crystal & symmetry & system & method & remark & result & expt. \\
\hline
Sc6Sn3Te11Se & Cm, #8 & - & rev-vdW-DF2 & - & computed Eg 0.3 eV & - \\
intermetallic TaW4Cr4 & I4/mmm, #139 & - & DFT-PBEsol & - & bulk modulus 286 GPa & - \\
AgTeS2 & Pmn2_1, #31 & - & HISS+SOC & - & computed Eg 0.0 eV & - \\
gold bismuth oxide AuBi3O6 & P2/m, #10 & - & DFT-r2SCAN & - & elastic Debye temperature θD 237.3 K & - \\
Ga2S2Se & R-3m & - & HSE06+D3(BJ) & doubtful & computed smallest valence-to-conduction band gap at the same k-point 0.901 eV & - \\
Cs2NaCrF6 & Fm-3m & - & TPSS & - & mean atomic volume 17 A^3/atom & Cs2NaCrF6 (R-3m): volume 16.88 Å³/atom (diffraction) \\
intermetallic La4Zn3Cu & Pmm2, #25 & - & optB88-vdW & - & DOS near EF (about ±0.2 eV) 1.169 states/eV per atom & - \\
3R-Lu2CCl2 & - & [1-100] axis strained uniaxially by +1% & rev-vdW-DF2 & doubtful & harmonic mean of the directional hole effective masses 0.967 m₀ & - \\
corundum-type V2O3 & - & - & DFT-r2SCAN & - & E_form -2.7 eV/atom & formation enthalpy -1218.8 kJ/mol (hexagonal, 298 K) \\
intermetallic Zr2Co3Ni & R-3m, #166 & -0.75% equibiaxial strain in (10-10) & DFT-PBEsol & - & DOS near EF (about ±0.2 eV) 1.221 states/eV per atom; strain-induced change in total energy 1.676 meV/atom; mean in-plane stress σ∥ (positive = tensile) -2.839 GPa & - \\
magnesium mercury zinc selenide Mg2HgZnSe4 & R3m, #160 & same cell size and shape as Mg2HgZnS4 & DFT-HSE06 & - & computed Eg 1.9 eV & - \\
intermetallic Rh2Co3 & I4/mmm, #139 & P = 6 GPa & DFT-PBEsol & - & mean atomic volume 11 A^3/atom & - \\